Calculated properties

## Fe4PdNi7 (Cmmm)
EAM (force field) results
volume: 11.5 A^3/atom

## orthorhombic iron disulfide
SevenNet-0 (machine-learned potential) results
volume: 13.6 A^3/atom
measured: volume = 13.61 Å³/atom (diffraction)

## Na2O (sodium oxide) (P42/mnm)
SevenNet-0+D3(BJ) (machine-learned potential) results
volume: 16.2 A^3/atom
measured: Na2O (Fm-3m): volume = 14.25 Å³/atom (diffraction)

## Rb3K2CuAsP (R3m)
optB88-vdW results
volume: 31.8 A^3/atom